PBEsol run on Zr3HfO8 (#25), +1.5% uniaxial strain along [100] finished: volume = 11 Å³/atom
PBE run on CdZnO2 (#156), +1.2% biaxial strain in the (0001) plane finished: volume = 15 Å³/atom
MACE-MPA-0 (machine-learned potential) run on La2YAlO6 (#38) finished: volume = 15 Å³/atom
PBE run on NbP (#109), +0.75% biaxial strain in the (001) plane finished: volume = 16 Å³/atom
PET-OMAD-S (machine-learned potential) run on YAgSn (P-62m) finished: volume = 23 Å³/atom
PBEsol run on RbSbF6 (#148) finished: volume = 16 Å³/atom
PBEsol run on BaSn (#63) finished: volume = 38 Å³/atom [lab value: volume = 38.53 Å³/atom (diffraction)]
r²SCAN+rVV10 run on Cd2Zn2S3Se (#156), +1.5% biaxial strain in the (0001) plane finished: volume = 23 Å³/atom
LDA run on zinc-blende GaP (F-43m), -2% biaxial strain in the (110) plane finished: volume = 19 Å³/atom [lab value: unstrained GaP (F-43m): volume = 20.24 Å³/atom (diffraction)]
PET-OMat-S+D3(BJ) (machine-learned potential) run on MgZnNBr (R3m) finished: volume = 15 Å³/atom
PBE run on Cd2SeTe (#160), -3% biaxial strain in the (0001) plane finished: volume = 32 Å³/atom
PBEsol run on h-ScN (P63/mmc), started as wurtzite finished: volume = 13 Å³/atom [lab value: ScN (Fm-3m): volume = 10.94 Å³/atom (diffraction)]
PBE run on Ga2NAs (#156) finished: volume = 18 Å³/atom
PET-MAD-S 1.6 (machine-learned potential) run on AgSnF6 (#2) finished: volume = 15 Å³/atom [lab value: volume = 14.73 Å³/atom (diffraction)]
PBE run on BaSnTi2O6 (#99) finished: volume = 14 Å³/atom
PET-MAD-S 1.6 (machine-learned potential) run on Li2InPb (Fm-3m), +3% biaxial strain in the (001) plane finished: volume = 21 Å³/atom
bond-order (force field) run on zinc-blende GaAs (F-43m), +1.5% biaxial strain in the (001) plane finished: volume = 23 Å³/atom [lab value: unstrained GaAs (F-43m): volume = 22.59 Å³/atom (diffraction)]
PBE+D4 run on CdCl2 (R-3m), +3% biaxial strain in the (0001) plane finished: volume = 26 Å³/atom [lab value: unstrained CdCl2 (R-3m): volume = 24.94 Å³/atom (diffraction)]
PBEsol run on PdAuSn8 (#21) finished: volume = 24 Å³/atom
PBE+D3(BJ) run on AlB2P3 (P-3m1) finished: volume = 15 Å³/atom
PBE run on AlIn3As4 (#215) finished: volume = 28 Å³/atom
MACE-MPA-0 (machine-learned potential) run on ZrNiSi2 (#31) finished: volume = 14 Å³/atom
PBE run on HfZrO4 (#7), -1.5% biaxial strain in the (001) plane finished: volume = 12 Å³/atom
PBEsol run on NbMo2CN2 (P-6m2), +1% biaxial strain in the (11-20) plane finished: volume = 10 Å³/atom
PET-OMAD-S (machine-learned potential) run on Li2TaNbO6 (#148), -1.2% biaxial strain in the (0001) plane finished: volume = 10 Å³/atom
PBEsol run on As2FeAlO6 (#12) finished: volume = 11 Å³/atom
GFN1-xTB (tight binding) run on Ga4P2AsSb (#25), -1% biaxial strain in the (100) plane finished: volume = 24 Å³/atom
PBE run on Cs2HgO2 (#139) finished: volume = 30 Å³/atom [lab value: volume = 27.46 Å³/atom (diffraction)]
LAK run on NbZr3N4 (Cmmm) finished: volume = 12 Å³/atom
PBE run on YGe2TaO8 (#119) finished: volume = 12 Å³/atom
PBE run on SiGe3 (P3m1), +0.75% biaxial strain in the (0001) plane finished: volume = 23 Å³/atom
PET-OMat-S (machine-learned potential) run on Sr (Fm-3m) finished: volume = 55 Å³/atom [lab value: volume = 56.32 Å³/atom (diffraction)]